{"formula": "ordered ZnSn₀.₅Ge₀.₅N₂", "sg": "Pc, no. 7", "xc": "PBE+D3(BJ)", "volume [Å³/atom]": 13}
{"formula": "Ga₂AlAs₃(010) slab", "sg": "Imm2, no. 44", "case": "18.3 Å slab", "xc": "BLYP+D3(BJ)", "ionization energy [eV]": 4.8}
{"formula": "AuScSSe", "sg": "P3m1", "case": "sheet, 2 layers", "xc": "PBE+D3(BJ)", "cleavage energy [J/m2]": 0.4}
{"formula": "ordered InTe₀.₅Se₀.₂₅S₀.₂₅", "sg": "Pm, no. 6", "case": "isolated sheet, 1-layer", "xc": "PBE0+D4", "electron affinity [eV]": 3.7}
{"formula": "Ir₄ZnAlB₄", "sg": "C2/m, no. 12", "xc": "PET-OMat-S (machine-learned potential)", "remark": "doubtful: it relaxed to a cell whose proportions differ from the given one's by over 8%", "shear modulus (Hill average) [GPa]": 80.90, "Young's modulus (Hill average) [GPa]": 215.5}
{"formula": "Hf₅N₅O₂", "sg": "C2/m, no. 12", "case": "neutral N monovacancy (site 3 of 3), supercell size: 36 atoms, reference: pure elements", "xc": "PBE", "remark": "doubtful", "formation energy [eV]": 3.5}
{"formula": "ZrTaIr₂Si₂(100) slab", "sg": "Pmn2₁, no. 31", "case": "7.7 Å slab", "xc": "r2SCAN", "work function [eV]": 4.6}
{"formula": "PdPt(100) slab", "sg": "P4/nmm, no. 129", "case": "5.5 Å slab", "xc": "r2SCAN", "calculated band gap [eV]": 0.0}
{"formula": "LaIr3", "sg": "R-3m", "xc": "SCAN", "remark": "doubtful: it includes the strain energy of another functional's geometry", "formation energy [eV/atom]": -0.6}
{"formula": "MgPbSeTe", "sg": "R3m, no. 160", "xc": "PBE", "formation energy [eV/atom]": -0.7}
{"formula": "FeCo₂NiPd₄", "sg": "Pm, no. 6", "xc": "EAM (force field)", "volume [Å³/atom]": 13}
{"formula": "ordered Zr₀.₅Ti₀.₅PCl", "sg": "Pm, no. 6", "case": "isolated sheet, 1-layer", "xc": "r2SCAN+D3(BJ)", "remark": "doubtful", "ionization energy [eV]": 6.7}
{"formula": "RhCo", "sg": "R-3m", "case": "(10-10) surface, 6.1 Å film", "xc": "PBE", "net magnetic moment [μB/atom]": 1.3}
{"formula": "WMoSSe3", "sg": "Pmn21", "xc": "PET-OMat-S+D3(BJ) (machine-learned potential)", "shear modulus (Hill average) [GPa]": 36.14, "Young's modulus (Hill average) [GPa]": 89.25, "Poisson's ratio (Hill average)": 0.235}
{"formula": "cadmium chromium selenide spinel", "xc": "LAK", "largest spin moment on one atom [μB]": 3.197}
{"formula": "rock-salt zinc oxide(110) slab", "case": "15.1 Å slab", "xc": "HSE06", "electron affinity [eV]": 4.5, "expt.": "ZnO (P63mc): electron affinity = 4.2 eV (approximate value)"}
{"formula": "RhCu(11-20) slab", "sg": "P-6m2, no. 187", "case": "4.0 Å slab", "xc": "PBEsol", "remark": "doubtful", "largest spin moment on one atom [μB]": 0.000}
{"formula": "PdAu", "case": "(11-20)-oriented film, around 7 Å thick, {110} surface in the parent cubic setting, substitutional Ag on the outermost Pd sites", "xc": "PBE", "work function [eV]": 4.8}
{"formula": "hafnium oxide(100) slab", "sg": "P4₂/nmc, no. 137", "case": "7.1 Å slab", "xc": "HSE06@PBE", "ionization energy [eV]": 7.0}
{"formula": "disilicon carbide", "sg": "C222₁, no. 20", "xc": "PET-OMAD-S (machine-learned potential)", "formation energy [eV/atom]": 0.3}
{"formula": "ordered In₀.₅Ga₀.₂₅Al₀.₂₅As(010) slab", "sg": "Cm, no. 8", "case": "10.5 Å slab", "xc": "PBE", "surface energy [J/m2]": 0.5}
{"formula": "ordered W₀.₂₅Mo₀.₇₅N", "sg": "P-6m2, no. 187", "xc": "PBEsol", "remark": "without LO-TO splitting", "highest zone-center phonon frequency [cm-1]": 632}
{"formula": "θ-TaN", "sg": "P-6m2", "case": "(11-20) surface, 8.9 Å film", "xc": "AM05", "remark": "doubtful: it includes the strain energy of another functional's geometry", "surface energy [J/m2]": 3.3}
{"formula": "InGaAl2O6", "sg": "R3", "xc": "PBEsol", "remark": "doubtful: the cell and its end members may not have kept one structure", "energy of mixing from GaAlO3 and InAlO3 in the R3c structure [meV/atom]": 16.29}
{"formula": "Ba₂Sr₂IrRhO₈", "sg": "Amm2, no. 38", "xc": "MACE-MPA-0 (machine-learned potential)", "highest zone-centre vibration of the computed cell [cm⁻¹]": 596.9}
{"formula": "molybdenum dibromide dioxide", "case": "Cl replacing O (site 2 of 2) in a sheet, 12.5% Cl doping", "xc": "PBE", "remark": "doubtful: the moment doesn't fit the electron count, so bands are partly filled on this k-mesh", "net spin moment of the cell [μB]": 0.778, "largest spin moment on one atom [μB]": 0.314}
{"formula": "GaAlO3", "sg": "R3c", "case": "(11-20) surface, 9.8 Å film", "xc": "PBEsol", "calculated band gap [eV]": 2.3, "expt.": "GaAlO3 (alloy, R-3c): band gap = 6.45 eV (film, XPS energy-loss onset)"}
{"formula": "CsRbPdBrCl₅", "sg": "Imm2, no. 44", "xc": "HSE06", "calculated band gap [eV]": 2.0}
{"formula": "perovskite calcium ruthenium trioxide(100) slab", "case": "5.5 Å slab", "xc": "PBEsol", "remark": "doubtful", "work function [eV]": 4.6}
{"formula": "Cd2SnO4", "sg": "Pbam", "case": "(010) surface, 9.9 Å film", "xc": "HSE06@PBE", "calculated smallest direct gap [eV]": 2.029}
{"formula": "InAl₂P₃(11-20) slab", "sg": "P3m1, no. 156", "case": "6.0 Å slab", "xc": "HSEsol", "calculated band gap [eV]": 1.3}
{"formula": "ordered Ta₀.₇₅Nb₀.₂₅S₂", "sg": "C2/m, no. 12", "case": "neutral antisite Nb on the Ta sublattice (site 1 of 2), supercell size: 24 atoms, reference: pure elements", "xc": "optB88-vdW", "remark": "doubtful: it includes the strain energy of another functional's geometry", "formation energy [eV]": 0.0}